DFT results

| Compound | Space group | System | expt. | Theory | Result |
|---|---|---|---|---|---|
| PdAuAg2 intermetallic | Pmm2 | neutral missing silver atom (next to 6 Ag, 4 Au and 2 Pd), 32-atom supercell | - | DFT (PBEsol) | N(E) within ~0.4 eV of EF 0.339 states/eV per atom |
| lacunar spinel V4GaS8 | F-43m | - | V4GaS8 (R3m): ordered moment = 0.3 μB (for V, the larger of two sites' moments, at 1.5 K, by neutron diffraction, on a powder) | DFT (r2SCAN) | N(E) within ~0.4 eV of EF 0.201 states/eV per atom; DOS spin polarization near EF -64.13 %; maximum atom-resolved spin moment 1.295 μ_B |